When HgCl (I4/mmm) is measured, the formation enthalpy is -265.37 kJ/mol for Hg2Cl2 (calomel, 298 K). Calculations on calomel (mercurous chloride) with PBEsol yield a formation energy of -0.58 eV per atom.
In experiments on AlN (P63mc), the volume is 10.43 Å³/atom (diffraction). Calculations on wurtzite aluminum nitride [P6$_3$mc, No. 186] with r2SCAN yield a volume of 10.4 Å³ per atom.